Computed values

Formula & Space group & Case & Theory & Result & experiment \\
\hline
K4VSb3O12 & #166 & - & HSE06 hybrid DFT & theoretical min. direct gap 3.31 eV & - \\
CeZr2Si2C & #123 & - & DFT (PBE) & mean atomic volume 19.3 A^3/atom & - \\
potassium tetrahydroaluminate & #63 & - & r2SCAN meta-GGA & net spin moment 0.00 μ_B/atom & - \\
Sc3Zr3N2S4 & #160 & - & r2SCAN meta-GGA & mean atomic volume 15.7 A^3/atom & - \\
CaBe2As2 & P-3m1 & - & r2SCAN meta-GGA & density ρ 3.91 g/cm³; E_hull (compound itself excluded from the hull) -160 meV/atom & - \\
Fe3Pt & #223 & double counting: fixed, kelvin: 600 & PBEsol+DMFT at 600 K with a fixed double counting & relative DMFT spectral weight of the magnetic ions at the poorer gap edge (taken as 0 for no gap or a gap set by a wide band) 0.0 % & - \\
Ta2VIr3 & #194 & - & r2SCAN meta-GGA & mean atomic volume 15.5 A^3/atom & - \\
Ru2Sb & Fm-3m & - & r2SCAN+rVV10 & net spin moment 0.45 μ_B/atom & - \\
BaLaF4 & #123 & - & r2SCAN meta-GGA & formation enthalpy -4.00 eV atom⁻¹ & - \\
CuInGaO4 & #160 & - & r2SCAN meta-GGA & density ρ 6.42 g/cm³; E_hull (compound itself excluded from the hull) 76 meV/atom; E_coh per atom 4.48 eV atom⁻¹; electronic DOS g(E_F) 0.10 per eV per atom & - \\
EuOs4B4 & #86 & - & r2SCAN meta-GGA & net spin moment 0.64 μ_B/atom & - \\
PdCl3 & C2/c & gap: HSE06, wavelength: 589, thickness: 500 & an independent-particle absorption spectrum (r2SCAN+rVV10, shifted to HSE06's gap) & theoretical absorption onset relative to the band gap 0.19 eV; optical anisotropy Δn (589 nm) 1.297 & - \\
RbMnCl4 & #2 & - & r2SCAN+U+rVV10 & net spin moment 0.67 μ_B/atom & - \\
LiNbO3-type magnesium metagermanate & - & - & r2SCAN meta-GGA & net spin moment 0.00 μ_B/atom & - \\
LiLa2BiI6 & #8 & - & r2SCAN+D4 & density ρ 5.42 g/cm³ & - \\
NpZn2Si2 & #139 & - & DFT (PBE) & density ρ 8.24 g/cm³; E_hull (compound itself excluded from the hull) 50 meV/atom; E_coh per atom 3.45 eV atom⁻¹; electronic DOS g(E_F) 1.09 per eV per atom & - \\
LiSc2SbTe2 & #164 & - & r2SCAN meta-GGA & formation enthalpy -1.29 eV atom⁻¹ & - \\
Ca2Lu3Bi3 & #193 & - & r2SCAN meta-GGA & density ρ 8.98 g/cm³; E_hull (compound itself excluded from the hull) 103 meV/atom; E_coh per atom 3.72 eV atom⁻¹; electronic DOS g(E_F) 0.58 per eV per atom & - \\
Tl2WO4 & C2/m & - & DFT (PBE) & mean atomic volume 21.8 A^3/atom & - \\
dicesium sulfide & #62 & - & DFT (PBE) & mean atomic volume 42.3 A^3/atom & volume = 39.93 Å³/atom (diffraction) \\
Y3Ir4Ga4 & #71 & - & DFT (PBE) & formation enthalpy -0.73 eV atom⁻¹ & - \\
potassium indium double tungstate & #148 & - & r2SCAN meta-GGA & density ρ 5.56 g/cm³; E_coh per atom 5.71 eV atom⁻¹ & - \\
Na6FeCl8 & #225 & - & r2SCAN+rVV10 & mean atomic volume 22.4 A^3/atom & - \\
BaCdCl4 & #88 & - & r2SCAN+rVV10 & mean atomic volume 29.2 A^3/atom & - \\